DFT results

DFT-PBEsol predicts that LaGa<sub>3</sub> [Pm-3m, No. 221] has a volume of 21.2 Å³ per atom.
DFT-PBEsol predicts that YRh<sub>3</sub>C [Pm-3m, No. 221] (uniaxial strain ε = +3% along [111]) (remark: without LO-TO splitting) has a highest zone-center phonon of 380 cm⁻¹.
DFT-r2SCAN predicts that BaSrCo<sub>4</sub>O<sub>8</sub> [Imm2, No. 44] has a largest spin moment on one atom of 2.730 μB.
HSEsol predicts that PbGe<sub>2</sub>SiO<sub>8</sub> [C2, No. 5] (uniaxial strain ε = +1% along [100]) has a theoretical band gap of 3.18 eV.
DFT-PBE gives AuAg4 [R-3m] a volume of 17.8 Å³ per atom.
r²SCAN+D3(BJ) predicts that romarchite (tin(II) oxide) ((001) biaxial strain, ε<sub>∥</sub> = +2.4%, ε<sub>⊥</sub> = 0) (remark: without LO-TO splitting) has a highest zone-center phonon of 433 cm⁻¹.
DFT-r2SCAN gives Mn<sub>2</sub>CoF<sub>9</sub> [P-3m1, No. 164] a largest spin moment on one atom of 3.800 μB.
MACE-MPA-0 (machine-learned potential) predicts that IrPtNi<sub>2</sub>Si<sub>4</sub> [Pm, No. 6] (-1% biaxial strain parallel to (100)) has an energy relative to the unstrained cell of 2.276 meV/atom and a mean in-plane stress, positive in tension of -2.694 GPa.
DFT-PBEsol predicts that TiSi (titanium monosilicide) [Cmmm, No. 65] ([010]–[001] shear strain: +1.12%) has a density of states within about 0.2 eV of the Fermi level of 0.562 states/eV per atom, a mean Fermi velocity of 4.433 10⁵ m/s, an energy relative to the unstrained cell of 0.005 meV/atom and a shear stress of 0.068 GPa.
DFT (LDA) predicts that ordered In<sub>0.5</sub>Ga<sub>0.5</sub>N [P3m1, No. 156] has a shear modulus (Hill average) of 75.30 GPa, a Young's modulus (Hill average) of 196.2 GPa, an elastic constant C11 of 266.5 GPa, an elastic constant C12 of 115.0 GPa and an elastic constant C13 of 101.2 GPa.
LAK gives WHfSi2 [Pmc21] a density of states within about 0.2 eV of the Fermi level of 0.562 states/eV per atom.
DFT-PBEsol gives CaCd<sub>2</sub>As<sub>2</sub> [P-3m1, No. 164] (lattice fixed to that of CaCd<sub>2</sub>P<sub>2</sub>) a mean distance to the nearest neighbour of 2.691 Å and a mean distance from the As site to its 7 nearest neighbours of 2.779 Å.
DFT-PBEsol gives SnPbSSe [P3m1, No. 156] a lattice constant a of 4.057 Å, a lattice constant c of 7.497 Å, a density of 6.791 g/cm³ and a mean distance to the nearest neighbour of 2.848 Å.
vdW-DF-cx gives WMo [Cmmm] (+1% biaxial strain in the (100) plane) a density of states at the Fermi level of 0.527 states/eV per atom and a mean Fermi velocity of 8.028 10⁵ m/s.
SevenNet-0 (machine-learned potential) gives TiZrCN [P4/mmm, No. 123] (uniaxial strain ε = -1.5% along [100]) a volume of 11.4 Å³ per atom.
DFT (LDA) predicts that w-aluminium nitride (remark: without LO-TO splitting) has a highest zone-center phonon of 736 cm⁻¹. In experiments on AlN (F-43m), the highest zone-centre phonon is 646 cm⁻¹ (film, infrared spectroscopic ellipsometry).
DFT-PBEsol predicts that rutile TiO2 [P42/mnm] (-0.5% biaxial strain in the (001) plane) has a lowest optical phonon at the zone centre (negative if imaginary) of 78.01 cm⁻¹, a mean electronic relative permittivity of 7.909, a long-wavelength refractive index (mean over directions) of 2.812 and a birefringence (extraordinary less ordinary index) of 0.236. Experimentally, unstrained TiO2 (rutile, P42/mnm) has an electronic permittivity of 7 (single crystal, direction not clearly stated), a refractive index of 2.616 (at 589 nm, lower of two principal indices) and a size of the birefringence of 0.287 (at 589 nm).
DFT-PBE predicts that K<sub>2</sub>WCl<sub>6</sub> (dipotassium hexachlorotungstate) [Fm-3m, No. 225] (at p = 1 GPa) has a density of states at the Fermi level of 1.387 states/eV per atom.
PET-MAD-S 1.6+D3(BJ) (machine-learned potential) gives Rb<sub>4</sub>TiPtBr<sub>12</sub> [P-3m1, No. 164] (remark: without LO-TO splitting) a highest zone-center phonon of 286 cm⁻¹.
PET-OMat-S (machine-learned potential) gives ZrCo<sub>6</sub>Ge<sub>4</sub>Si<sub>2</sub> [P-6m2, No. 187] a bulk modulus of 178 GPa.
WC predicts that V<sub>2</sub>RuCoSi<sub>2</sub> [Pmn2<sub>1</sub>, No. 31] has a volume of 12.7 Å³ per atom.
DFT-PBE predicts that Ni4SeTe3 [P-3m1] (P-3m1 order with 25% unlike pairs) has a formation energy of -0.18 eV per atom.
DFT-PBE predicts that ordered Sc<sub>0.875</sub>In<sub>0.125</sub>N [P2/m, No. 10] (uniaxial strain ε = -2.4% along [001]) (remark: doubtful: the gap is so narrow that the bands may be inverted) has an electron effective mass of 0.25 electron masses.
DFT-r2SCAN predicts that an isolated sheet of ordered NbS<sub>1.5</sub>Se<sub>0.5</sub> (biaxial strain ε<sub>∥</sub> = +4.8%) has a density of states within about 0.2 eV of the Fermi level of 0.761 states/eV per atom, an energy relative to the unstrained cell of 62.86 meV/atom and a mean in-plane stress, positive in tension of 5.799 N/m.
SevenNet-l3i5 (machine-learned potential) gives TiNbCo<sub>6</sub> [P4/mmm, No. 123] a bulk modulus of 185 GPa.
HSE03 predicts that α-bismuth iron oxide (uniaxial strain ε = +1% along [0001]) (remark: not the ground state) has a theoretical band gap of 2.50 eV.
DFT-r2SCAN gives Li13Ge5 [P-3m1] a formation energy of -0.39 eV per atom.
DFT-r2SCAN gives cobalt pentlandite (Co<sub>9</sub>S<sub>8</sub>) (+0.75% biaxial strain parallel to (110)) a density of 5.648 g/cm³, a mean distance to the nearest neighbour of 2.132 Å, a shortest distance from S to its first shell of neighbours of 2.086 Å, a longest distance from S to its first shell of neighbours of 2.348 Å and a strain normal to the (110) plane of -0.588 %. Measurements on unstrained Co9S8 (cobalt pentlandite, Fm-3m) find a density of 5.22 g/cm³ (from X-ray cell, natural mineral).
DFT (LDA) gives Sn4C3Ge [P3m1] (+1.5% biaxial strain in the (11-20) plane) a density of states within about 0.2 eV of the Fermi level of 0.275 states/eV per atom, an energy relative to the unstrained cell of 5.333 meV/atom and a mean in-plane stress, positive in tension of 3.041 GPa.
SevenNet-l3i5 (machine-learned potential) gives CdZrCSe [P3m1] (-2% uniaxial strain along [0001]) (remark: without LO-TO splitting) a highest zone-center phonon of 666 cm⁻¹.
DFT-PBEsol gives In<sub>2</sub>CS [R3m, No. 160] a volume of 20.6 Å³ per atom.
DFT-r2SCAN gives HfSiC<sub>2</sub> [P3m1, No. 156] a theoretical band gap of 1.09 eV.